DFT results

Calculations on MgZnS2 [P3m1] (-1.2% biaxial strain in the (0001) plane) with WC yield a calculated smallest direct gap of 2.605 eV. Calculations on 1T-S2Ti [P-3m1] (strained +3.38% in shear between [11-20] and [1-100]) with HSE06+D3(BJ) (remark: doubtful) yield a calculated smallest direct gap of 0.824 eV. Calculations on CdGaInO4 [R3m] with GW (G0W0@r2SCAN) yield a calculated smallest direct gap of 2.020 eV. Calculations on ordered Cs1.25K0.75S0.5Se0.5 [Cm] with DD-RSH-CAM yield a calculated smallest direct gap of 4.084 eV. In the lab, K3WO3F3 (monoclinic, Cm) shows a band gap of 4.3 eV (298 K). With DFT-HSE06, we obtain for K3WO3F3 [R3] a calculated smallest direct gap of 6.205 eV. Calculations on GeS4Sc2 [R3m] with DFT-HSE06 yield a calculated smallest direct gap of 1.605 eV. With DFT (LDA), we obtain for In3Ga4P7 [R3m] a calculated smallest direct gap of 0.606 eV. With DFT-HSE06, we obtain for AuCaSbSr [F-43m] (with the lattice vectors of SrCaAuBi) a calculated smallest direct gap of 0.673 eV. With HISS+SOC, we obtain for C2F2InO6Rb5 [Pm] a calculated smallest direct gap of 4.928 eV and a hole mass (harmonic mean over directions) of 2.287 m_e. With DFT-HSE06, we obtain for KNbSe3 [R-3] a calculated smallest direct gap of 1.765 eV. Calculations on CuTe2Y [R3m] with GW (G0W0@r2SCAN) yield a calculated smallest direct gap of 1.106 eV. With DFT-HSE06, we obtain for ordered Mg0.75Hg0.25Te [P-43m] ([001] axis strained uniaxially by +1.5%) a calculated smallest direct gap of 1.928 eV, an energy relative to the unstrained cell of 0.582 meV/atom and a uniaxial stress, positive in tension of 0.371 GPa. Calculations on ordered Mg0.5Cd0.5S0.5Se0.5 [P3m1] with DFT-HSE06 yield a calculated smallest direct gap of 2.409 eV. Measurements on unstrained InP (sphalerite, F-43m) find a band gap of 1.35 eV (at Γ). With CAM-B3LYP, we obtain for zinc-blende InP [F-43m] (-2.25% biaxial strain in the (110) plane) a calculated smallest direct gap of 3.827 eV. With DFT-r2SCAN, we obtain for ordered InP0.5As0.5 [R3m] ((0001)-plane biaxial strain: +3%) a calculated smallest direct gap of 0.231 eV. Calculations on Ga2AlAs3 [P3m1] (at 4 GPa) with WC yield a calculated smallest direct gap of 0.978 eV. Calculations on ordered Cs0.5Rb0.5In0.5Ga0.5O2 [I-4] (9 GPa) with vdW-DF3-opt2 yield a calculated smallest direct gap of 2.674 eV. As measured, HgS (P3221) has a band gap of 2.0 eV. With DFT (LDA), we obtain for cinnabar (HgS) a calculated smallest direct gap of 1.307 eV. Measurements on unstrained CdSiP2 (I-42d) find a smallest direct gap of 2.65 eV (298 K). With DD-PBE0, we obtain for CdSiP2 [I-42d] (+1.5% uniaxial strain along [100], other dimensions held) a calculated smallest direct gap of 1.897 eV. Calculations on As2Cd3O8 [P-1] (with the lattice vectors of Cu3As2O8) with r2SCAN+rVV10 yield a calculated smallest direct gap of 2.430 eV. With vdW-DF-cx, we obtain for PtO2F2 [P-1] a calculated smallest direct gap of 1.175 eV. Calculations on ordered Hg0.5Cd0.5Se0.5Te0.25S0.25 [P1] with mBEEF yield a calculated smallest direct gap of 0.336 eV. When CsBr (CsCl type, Pm-3m) is measured, the band gap is 7.3 eV (mostly low-temperature values). Calculations on CsBr [R3m] with DD-r2SCANH yield a calculated smallest direct gap of 7.148 eV. With DFT-PBEsol, we obtain for ordered Mg0.5Zn0.5S0.75Se0.25 [Pm] ([010] axis strained uniaxially by -0.8%) a calculated smallest direct gap of 2.179 eV.